Simulation summary

glaserite K3NaS2O8, -1.2% biaxial strain in the (10-10) plane
functional: PBEsol
remark: without LO-TO splitting
highest zone-center phonon: 1165 cm⁻¹

Y2TaNbO8 in C2
functional: r2SCAN
calculated smallest direct gap: 4.426 eV

Ba4PtO6 in R-3c
functional: SevenNet-l3i5 (machine-learned potential)
volume: 18.3 Å³ per atom
experiment: volume 17.26 Å³/atom (diffraction)

PtO2 (platinic oxide), 2D sheet
functional: r2SCAN
electron effective mass: 1.44 electron masses

Li2TaNbO6 in R-3, at 7.5 GPa
functional: PBE
lattice constant a: 5.118 Å
lattice constant c: 13.69 Å
density: 6.156 g/cm³
mean distance to the nearest neighbour: 1.948 Å
shortest distance from O to its first shell of neighbours: 1.939 Å
longest distance from O to its first shell of neighbours: 1.983 Å

AuCuSn2 in P-6m2, +0.8% biaxial strain in the (0001) plane
functional: PBE
lattice constant a: 4.344 Å
lattice constant c: 10.65 Å
density: 9.499 g/cm³
mean distance to the nearest neighbour: 2.688 Å
shortest distance from Cu to its first shell of neighbours: 2.468 Å
longest distance from Cu to its first shell of neighbours: 2.795 Å

In2Ga2SeTe3 in Fmm2, +2.4% biaxial strain in the (001) plane
functional: PBE
volume: 31.3 Å³ per atom

TaFeSb in F-43m, on the lattice of VFeSb
functional: LDA
calculated smallest direct gap: 1.792 eV